First-principles data

Task: estimate the HSE06 result for zircon lutetium vanadate (+0.5% uniaxial strain along [110]).
Answer: calculated electronic band gap 4.45 eV
Measurements on unstrained LuVO4 (I41/amd) find a band gap of 3.76 eV (optical absorption).

Q: What does r²SCAN give for CsBe4Bi3 (P4/mmm, no. 123) (remark: doubtful: the gap is so narrow that the bands may be crossed or inverted)?
A: The calculated electronic band gap is 0.02 eV.

Q: What does HSE06 give for Hf2Ti2NbN5 (R-3m, no. 166) (-1.2% biaxial strain in the (0001) plane)?
A: The calculated electronic band gap is 0.00 eV.

Q: What does EV93 give for Se3S (P1)?
A: The calculated electronic band gap is 1.67 eV.

Q: What does WC give for PtAu2AgIn2 (R3m, no. 160)?
A: The calculated electronic band gap is 0.00 eV.

Task: estimate the HSE06 result for InGa5P2As4 (Pm, no. 6) (+2.4% biaxial strain in the (001) plane).
Answer: calculated electronic band gap 0.99 eV

Q: What does HISS give for Au4Cu3 (I4/mmm, no. 139) (remark: doubtful: it relaxed to a cell whose proportions differ from the given one's by over 8%)?
A: The calculated electronic band gap is 0.00 eV.

Task: estimate the PBE0 result for NaGaTe2 (P-4m2, no. 115) (+1% biaxial strain in the (001) plane).
Answer: calculated electronic band gap 1.77 eV